{"compound": "TaNi2Al3", "space_group": "P4/mmm", "method": "PBEsol+DMFT", "largest paramagnetic-state d-shell local moment at long times [Bohr magnetons]": 0.030, "max. instantaneous d moment [Bohr magnetons]": 0.926, "quasiparticle mass enhancement": 1.093}
{"compound": "NbIr3", "space_group": "Pm-3m", "system": "+1% uniaxial strain along [110]", "method": "GGA-PBEsol", "average volume per atom [Å3/atom]": 14.7, "expt.": "unstrained NbIr3 (Pm-3m): volume = 14.75 Å³/atom (diffraction)"}